At the r2SCAN level, La2MnPt3As4 [P-4m2] (spins alternating (100) planes) shows a theoretical density of 10.17 g/cm3 and a nearest-neighbor distance averaged over all atoms of 2.686 angstrom. According to PBEsol, Pb2SnZnTe4 [C2/m] has a density of states within about 0.2 eV of the Fermi energy of 0.115 states/eV per atom. According to PBEsol, GaAl5As6 [Pmm2] (+2.4% biaxial strain in the (001) plane, other dimensions held) has a nearest-neighbor distance averaged over all atoms of 2.498 angstrom, a shortest Al–neighbor distance in the first coordination shell of 2.496 angstrom and a longest Al bond length in the first coordination shell of 2.501 angstrom. At the HSE06 level, Pb5SO8 [P21/c] (+2% biaxial strain in the (001) plane, other dimensions held) shows a theoretical smallest valence-to-conduction band gap at the same k-point of 3.429 eV. According to HSE06, half-Heusler NbIrGe has an E_f of -0.82 eV/atom. At the PBEsol level, Pb2NbIrO6 [Fm-3m] shows an electron effective mass m* of 0.27 m_e. At the r2SCAN level, Ir5Ni [Cmmm] (on the lattice of Co5Ni) shows a density of states within about 0.2 eV of the Fermi energy of 0.823 states/eV per atom. At the PBEsol level, Ba2MnMoO6 [I4/m] (on the lattice of Sr2MnMoO6) (remark: doubtful) shows a net magnetic moment μ of 0.11 μB/atom. At the HSE06 level, LaMnSbO6 [P312] (at 3 GPa) (remark: doubtful) shows a hole eff. mass (directional harmonic avg.) of 2.844 m_e. At the PBEsol level, MnPtS2 [R-3m] (spins alternating (11-20) planes) shows a density of states within about 0.4 eV of the Fermi energy of 0.796 states/eV per atom, a largest on-site spin moment of 1.750 Bohr magnetons and an energy referenced to the solution from a ferromagnetic initial guess of 185.3 meV per Mn atom. According to r2SCAN, Cu4SnPbS4Se2 [Cm] (on the lattice of Cu4PbGeS4Se2) has a density of states within about 0.4 eV of the Fermi energy of 0.332 states/eV per atom. In the lab, unstrained BaSi2 (Pnma) shows a volume of 29.03 Å³/atom (diffraction). According to PBEsol, orthorhombic BaSi2 (+0.75% biaxial strain in the (010) plane) has an atomic volume of 28.3 Å3/atom. According to PBEsol0, CsIn4I5 [R-3m] has a compression modulus of 16 GPa. As measured, C8H6O4 (P-1) at ambient pressure has a volume of 9.85 Å³/atom (298 K, diffraction). According to rev-vdW-DF2, C8H6O4 [P-1] (at 1 GPa) has an atomic volume of 8.8 Å3/atom. At the GAM level, Sn6AlGa2N3 [C2/m] shows a density of states within about 0.4 eV of the Fermi energy of 0.329 states/eV per atom. At the PBEsol level, C38-type MnAlGe (-2.25% biaxial strain in the (001) plane) shows a perpendicular strain ε⊥ along the (001) normal of 1.461 %. At the PBEsol level, BaSrTl2I6 [R3] (+3% uniaxial strain along [0001]) shows an atomic volume of 47.8 Å3/atom. At the PBEsol level, Fe3InCd2 [P4/mmm] shows a theoretical density of 9.067 g/cm3, a nearest-neighbor distance averaged over all atoms of 2.794 angstrom, an a-axis length of 2.798 angstrom and a mean distance between the indium site and the 12 closest atoms of 2.792 angstrom. Measurements on unstrained SrSnO3 (Pnma) find a volume of 13.13 Å³/atom (diffraction). According to PBEsol, SrSnO3 [Imma] (+2% biaxial strain in the (100) plane) has an atomic volume of 13.7 Å3/atom. At the SevenNet-l3i5 (machine-learned potential) level, Nb2Ti4Mo3 [P-3m1] shows an E_f of -0.13 eV/atom. According to HISS+SOC, ScNi3Ga2 [P63/mmc] (-3% uniaxial strain along [0001], other dimensions held) has a theoretical VBM–CBM gap of 0.00 eV. At the r2SCAN level, Co4AgRu5 [P4/mmm] (-2% uniaxial strain along [100]) (remark: doubtful) shows a largest on-site spin moment of 1.411 Bohr magnetons, an E(ε) − E(0) of 4.023 meV atom⁻¹ and a stress along the uniaxial loading direction (positive for tension) of -5.494 GPa. According to PBEsol, NiPtTe10 [C2/m] (-1% biaxial strain in the (001) plane) has an atomic volume of 27.3 Å3/atom. According to SCAN, HfNiGa [P-62m] (+1% uniaxial strain along [0001]) has a density of states within about 0.2 eV of the Fermi energy of 0.309 states/eV per atom. According to PBEsol, Pb2CdHgSe4 [P3m1] has an E_f of -0.33 eV/atom. In the lab, ZrGeTe4 (Cmc21) at ambient pressure shows a volume of 29.04 Å³/atom (150 K, diffraction). According to r2SCAN+rVV10, ZrGeTe4 [Cmc21] (at 1.5 GPa) has an atomic volume of 28.6 Å3/atom. According to PBEsol, MgTaRuIr [F-43m] has a compression modulus of 235 GPa. According to r2SCAN, Mo3RuIrPt [Amm2] (at 8 GPa) has an a-axis length of 8.879 angstrom, a b lattice parameter of 2.737 angstrom, a cell length c of 14.33 angstrom, a theoretical density of 14.81 g/cm3, a nearest-neighbor distance averaged over all atoms of 2.706 angstrom and a shortest Pt–neighbor distance in the first coordination shell of 2.728 angstrom. According to LDA, Hf3Fe4In [R-3m] (remark: doubtful: it includes the strain energy of another functional's geometry) has an E_f of -0.27 eV/atom. According to rev-vdW-DF2, C6H14F2N2O10Sn2 [P-1] (at 2 GPa) has a hole eff. mass (directional harmonic avg.) of 2.225 m_e. At the mBEEF level, V5Pd2 [I4/mmm] (on the lattice of Ta5Pd2) shows a theoretical VBM–CBM gap of 0.00 eV. According to PBEsol+DMFT, ZrTi5Sn2O [Cm] has a max. long-lived d moment (PM state) of 0.312 Bohr magnetons, a maximum instantaneous local moment of a d shell of 1.670 Bohr magnetons and a quasiparticle mass enhancement of 1.321.